NiBaF₆ (R-3) by PBEsol+U => volume 13.9 Å³/atom
Ta₅TiC₃ (R3) by HSE06 => volume 13.6 Å³/atom
ordered CsLaS₀.₅Se₁.₅ (P3m1), +1.5% biaxial strain parallel to (0001) by PET-MAD-S 1.6 (machine-learned potential) => volume 35.8 Å³/atom
Ti₂WSi₆ (C222) by PET-OMAD-S (machine-learned potential) => volume 13.6 Å³/atom
ordered MgS₀.₈Te₀.₂ (I-4) by SevenNet-l3i5 (machine-learned potential) => volume 24.9 Å³/atom
Ni₂AlRu₃ (P3m1) by AM05 => volume 12.5 Å³/atom
ordered In₀.₅Al₀.₅P₀.₅Sb₀.₅ (Pmm2) by PBEsol+D3(BJ) => volume 26.2 Å³/atom
SnAu₄Y (P6/mmm) by r2SCAN+SOC => volume 20.6 Å³/atom
Ge (P43212), -1.5% biaxial strain in the (001) plane by r2SCAN => volume 20.5 Å³/atom; vs measured: unstrained Ge (P43212): volume = 20.45 Å³/atom (diffraction)
SiSn (P63mc), -2% biaxial strain in the (0001) plane by r2SCAN => volume 26.4 Å³/atom
CsAcTeSe (R3m) by r2SCAN => volume 42.8 Å³/atom
Ta2Zr3VN6 (P-6m2) by r2SCAN => volume 11.0 Å³/atom
AgLuF₄ (P4/mmm) by HSE06 => volume 14.2 Å³/atom
ordered Mg₀.₅Zn₁.₅Ni (P6/mmm) by rev-vdW-DF2 => volume 14.4 Å³/atom
Ga₅NP₃As (Imm2) by GFN1-xTB (tight binding) => volume 20.7 Å³/atom
Al₃CuPtRu (Amm2) by PBEsol => volume 13.8 Å³/atom
Cd₇S₄TeSe₂ (Cm) by r2SCAN => volume 27.6 Å³/atom
SrBi2ZrO6 (R3) by SevenNet-0 (machine-learned potential) => volume 16.3 Å³/atom
B1 AgCl by AFQMC => volume 21.2 Å³/atom; vs measured: volume = 21.33 Å³/atom (diffraction)
β1-Cu3Al (Fm-3m), -1% uniaxial strain along [001] by mBEEF => volume 12.0 Å³/atom
TaP (R3m) by r2SCAN => volume 15.9 Å³/atom
PdIr₂Ti₃ (P4/mmm) by r2SCAN => volume 15.1 Å³/atom
AgLiPdY₃ (I4/mmm) by PBEsol => volume 22.5 Å³/atom
InAl2P3 (I-4m2) by PBEsol => volume 22.0 Å³/atom